When Cs2WI6 [Fm-3m] is calculated with PBEsol, the softest optical mode frequency at q = 0 (negative if unstable) is 28.43 1/cm.
We ran PBE on rhombohedral barium metatitanate (+3% biaxial strain in the (0001) plane, other dimensions held) and found that its strain energy Es is 18.22 meV/atom and its mean in-plane stress (negative in compression) is 6.859 GPa.
We ran LDA on CdI2-type palladium ditelluride (-2% biaxial strain in the (0001) plane) and found that its DOS within ~0.2 eV of EF is 0.513 states/eV per atom.
When δ-HAlO2 [Pnnm] is calculated with PBE, the cell volume per atom is 7 Å^3/atom. In the lab, HAlO2 (Pnma) shows a volume of 7.38 Å³/atom (diffraction).
When wurtzite magnesium selenide [P63mc] is calculated with PBEsol (remark: without LO-TO splitting), the highest optical phonon frequency at Γ is 289 1/cm.
When Pb2TiSnO6 [P4/mmm] (at 3 GPa) is calculated with WC, the theoretical energy band gap is 1.8 eV.
We ran PBE on B2 BeNi (-1.6% biaxial strain in the (001) plane) (remark: doubtful) and found that its strain energy Es is 1.338 meV/atom.
We ran PET-OMAD-S (machine-learned potential) on NbMo3N4 [P-3m1] and found that its heat of formation is -0.8 eV per atom.
When AlGaNAs [P1] is calculated with r²SCAN, the ρ_calc is 4.696 g/cm^3, the mean NN distance is 2.062 Å, the a is 6.322 Å, the b-axis lattice constant is 7.069 Å and the c lattice constant is 7.162 Å.
When YInAlN3 [C2/m] is calculated with PET-OMAD-S (machine-learned potential), the softest optical mode frequency at q = 0 (negative if unstable) is -244.6 1/cm.
When ScB2As3 [P-6m2] (on the lattice of AlB2As3) is calculated with optB88-vdW, the DOS within ~0.4 eV of EF is 0.492 states/eV per atom.
When BaSrHf2O6 [P4/mmm] is calculated with r²SCAN, the theoretical energy band gap is 4.3 eV.
When Tl2InI3 [Cmmm] (at 1.5 GPa) is calculated with LDA (remark: doubtful: the gap is so narrow that the bands may be inverted), the conduction-band effective mass is 0.24 m₀.
We ran r²SCAN on Hf2N2O [C2/c] (-1% biaxial strain in the (001) plane) and found that its a is 9.417 Å, its b-axis lattice constant is 5.330 Å, its c lattice constant is 5.740 Å, its ρ_calc is 10.89 g/cm^3, its mean NN distance is 2.066 Å and its distance from oxygen to the closest atom in its first coordination shell is 2.114 Å.
When PtAg [P-6m2] is calculated with WC, the cell volume per atom is 16 Å^3/atom.
We ran PBE on chalcopyrite silver selenogallate (remark: without LO-TO splitting) and found that its highest optical phonon frequency at Γ is 225 1/cm. When it is measured, the highest zone-centre phonon is 252 cm⁻¹ (by infrared spectroscopy).